DFT results

Co7Nb2 (#12), at 5 GPa by DFT-PBEsol => magnetic moment 0.56 μB/atom
Co6TaMg (#123) by PBEsol+SOC => magnetic moment 0.80 μB/atom
BiRuNaSbO6 (#146), +2.4% (0001) biaxial strain by DFT-PBEsol => magnetic moment 0.10 μB/atom
AuCoRh2Mg4 (#166) by PBEsol+SOC => magnetic moment 0.08 μB/atom
VS3 (P-1), +1.5% shear strain between [100] and [010] by HSE06+D3(BJ) => magnetic moment 0.00 μB/atom
Sc5Co4Si (P4/mmm) by DFT-HSE06 => magnetic moment 0.20 μB/atom
CuVO2 (#194) by AM05 => magnetic moment 0.07 μB/atom
D022 Pt3V (#139) by WC => magnetic moment 0.15 μB/atom [measured: saturation moment per atom = 0.025 μB (4.2 K, high-field magnetization to 150 kOe)]
AlNiMnNb (#216), fixed NbMnIrAl cell by DFT (LDA) => magnetic moment 0.00 μB/atom
FeCo (#12) by optB86b-vdW+SOC => magnetic moment 0.30 μB/atom [measured: FeCo (ordered CsCl type, Pm-3m): saturation moment per atom = 2.5 μB (298 K, atomically ordered, approximate value)]
FeY2C2 (#12), moments aligned ferromagnetically by DFT-r2SCAN => magnetic moment 0.19 μB/atom
Ni6FeHf (#123), -1% uniaxial strain parallel to [001] by DFT-PBEsol => magnetic moment 0.59 μB/atom
Cu2Sb-type AlMnGe, -0.5% uniaxial strain parallel to [100] by optB88-vdW => magnetic moment 0.58 μB/atom [measured: unstrained AlMnGe (Cu2Sb type, P4/nmm): saturation moment per atom = 0.567 μB]
ReSnS2Se2 (#12) by r2SCAN+rVV10 => magnetic moment 0.43 μB/atom
L21 AlCo2Mn, biaxially strained by +1.5% in the (001) plane, cell otherwise fixed by PBEsol+SOC => magnetic moment 1.01 μB/atom [measured: unstrained AlCo2Mn (Fm-3m): saturation moment per atom = 0.99 μB (polycrystal, 5 K, SQUID magnetometry)]
FePd2Ni (#123), +2% (001) biaxial strain by DFT-HSE06 => magnetic moment 1.31 μB/atom
CoCsBr3 (#221) by DFT-PBEsol (remark: not the ground state) => magnetic moment 0.48 μB/atom
Ti2WS6 (#162) by SCAN => magnetic moment 0.22 μB/atom
Al2Pt2CoCrTi2 (#47) by DFT-r2SCAN (remark: doubtful) => magnetic moment 0.13 μB/atom
NbVO4 (#35), 120° magnetic spiral by DFT (LDA) => magnetic moment 0.00 μB/atom
tetrataenite (FeNi) by r2SCAN+SOC => magnetic moment 1.72 μB/atom [measured: Fe0.5Ni0.5 (alloy, Fm-3m): saturation moment per atom = 1.56 μB (single crystal, 300 K, disordered, volume magnetization)]
In2Co2Ir2FeMn (#115), P-4m2 configuration, 100% heteroatomic pairs by vdW-DF2 => magnetic moment 1.15 μB/atom
Fe2Te3 (#148) by MS-B86bl => magnetic moment 0.44 μB/atom
NiO (R-3m), +0.75% uniaxial strain along [1-100] by DFT-HSE06 => magnetic moment 0.00 μB/atom